Computed values

In the lab, BaSnO3 (Pm-3m) shows a shear modulus of 99.9 GPa (polycrystal, 95% dense, ultrasonic pulse-echo), a Young's modulus of 244 GPa (cubic, ceramic) and a Poisson's ratio of 0.22 (cubic, ceramic, 298 K, about 95% dense, derived from measured E and G). When cubic BaSnO3 (Pm-3m) is calculated with r2SCAN, the Hill shear modulus is 102.6 GPa, the Young's modulus (Voigt–Reuss–Hill average) is 253.2 GPa, the elastic constant C11 is 293.8 GPa, the elastic constant C12 is 90.59 GPa, the elastic constant C44 is 103.3 GPa and the Hill-averaged Poisson ratio is 0.234. We ran HSE06@PBE on the (110) surface of SnSSe (Imma) (5.3 Å film) and found that its VBM depth below vacuum is 6.35 eV. We ran LDA on a (110) film of indium(III) arsenide (thickness ~9 Å, Sb replacing the outermost As atoms) and found that its VBM depth below vacuum is 4.68 eV. When PbI2 (P63mc) is measured, the optical gap is 2.58 eV (nanostructure, 3 layers, 3 nm, 4 K, exciton photoluminescence peak wavelength). We ran RPBE+D3 on a sheet of 4H-PbI2 (P63mc) (2 layers) and found that its computed band gap is 2.56 eV. We ran r2SCAN0 on ordered GaSe₀.₂₅S₀.₇₅ (P3m1) (-2.4% biaxial strain in the (0001) plane) and found that its computed widest band gap in the vicinity of the Fermi level is 3.286 eV and its computed gap between the highest occupied and lowest unoccupied levels is 3.286 eV. In the lab, Nb3Ga2 (P4/mbm) shows a = 6.922, c = 3.5 Å (diffraction). We ran PBEsol on Nb₃Ga₂ (P4/mbm) and found that its unit-cell parameter a is 6.875 Å and its unit-cell parameter c is 3.477 Å. When a neutral Al-on-Hf antisite (next to 1 C and 1 N) in Hf6Al2CN (C2/m) (30-atom cell, from the pure elements) is calculated with r2SCAN+D3(BJ) (remark: doubtful: it includes the strain energy of another functional's geometry), the defect formation energy is 1.80 eV. When ordered Hf₁.₅Zr₀.₅Ga (Fmm2) is calculated with r2SCAN, the density ρ is 10.77 g/cm^3, the average nearest-neighbor distance ⟨d_NN⟩ is 2.785 Å, the unit-cell parameter a is 5.290 Å, the b-axis lattice constant is 9.483 Å, the unit-cell parameter c is 9.420 Å and the Zr–neighbour distance averaged over the 5 closest atoms is 2.867 Å.